Calculated properties

Within HSE06, monoclinic RuPSe [P21/c, monoclinic] (biaxially strained by +0.75% in the (001) plane) is found to have an atomic volume of 16.2 A^3/atom.
Within LDA, Ta2WN3 [P-62c] is found to have an atomic volume of 10.9 A^3/atom.
Within PBEsol, ZnZrRh [P4/nmm] is found to have an atomic volume of 16.0 A^3/atom.
tetragonal BaZrN2 [P4/nmm, tetragonal] was studied in MS-B86bl, where its atomic volume equals 18.4 A^3/atom.
Within MACE-MPA-0 (machine-learned potential), cubic chromium monogermanide (CrGe) [P213, cubic] (biaxially strained by +1.5% in the (001) plane) is found to have an atomic volume of 14.0 A^3/atom.
Mo4ZnC2P [P-6m2] was studied in optB86b-vdW, where its atomic volume equals 12.9 A^3/atom.
sphalerite-type cadmium selenide (biaxially strained by -2% in the (110) plane) was studied in LDA, where its atomic volume equals 27.0 A^3/atom. When unstrained CdSe (P63mc) is measured, the volume is 28.05 Å³/atom (diffraction).
rhombohedral RbLi2SbBr6 [R-3, rhombohedral] was studied in MS2, where its atomic volume equals 34.3 A^3/atom.
In5NP2As2 [R3m] (at 3 GPa) was studied in PET-MAD-S 1.6+D3(BJ) (machine-learned potential), where its atomic volume equals 23.3 A^3/atom.
Within AM05, tetragonal ScHf2Cu3 [P4/mmm, tetragonal] is found to have an atomic volume of 16.4 A^3/atom.
monoclinic Re3S5Te [Cm, monoclinic] was studied in BEEF-vdW, where its atomic volume equals 20.2 A^3/atom.
orthorhombic Ga3SbNAs3 [Pmm2, orthorhombic] was studied in HSE06, where its atomic volume equals 21.5 A^3/atom.
orthorhombic Rb2PdF3Br [Amm2, orthorhombic] was studied in AM05, where its atomic volume equals 23.8 A^3/atom.
trigonal ScGa2AlN4 [P3m1, trigonal] (biaxially strained by -1.5% in the (0001) plane) was studied in PBEsol, where its atomic volume equals 11.6 A^3/atom.
Within MACE-MPA-0 (machine-learned potential), trigonal LaSnSbS6 [P312, trigonal] is found to have an atomic volume of 25.5 A^3/atom.
Within PET-OMat-S (machine-learned potential), tetragonal CaRu2As2 [I4/mmm, tetragonal] is found to have an atomic volume of 18.6 A^3/atom.
Within HSE06, hexagonal KBC [P63/mmc, hexagonal] is found to have an atomic volume of 11.5 A^3/atom.
Within SevenNet-l3i5 (machine-learned potential), orthorhombic SrCu2O3 [Cmmm, orthorhombic] (pressure: 10 GPa) is found to have an atomic volume of 12.2 A^3/atom.
hexagonal SrAuSb [P63/mmc, hexagonal] was studied in r²SCAN, where its atomic volume equals 28.3 A^3/atom. Experimentally, SrAuSb (P63/mmc) has a volume of 27.40 Å³/atom (diffraction).
YLuNb2O8 [Cm] was studied in r²SCAN, where its atomic volume equals 15.0 A^3/atom.
chalcopyrite CuGaTe2 [I-42d] (-3% uniaxial strain along [110]) was studied in MACE-MPA-0+D3(BJ) (machine-learned potential), where its atomic volume equals 26.8 A^3/atom.
trigonal BaFeAsO6 [P312, trigonal] was studied in MACE-MPA-0 (machine-learned potential) (remark: not the ground state), where its atomic volume equals 14.5 A^3/atom.
Within r2SCAN+rVV10, CsCl-type CoGa is found to have an atomic volume of 11.4 A^3/atom. In the lab, it shows a volume of 11.98 Å³/atom (diffraction).
GePb2Si2C4Sn [P1] was studied in r2SCANh, where its atomic volume equals 16.0 A^3/atom.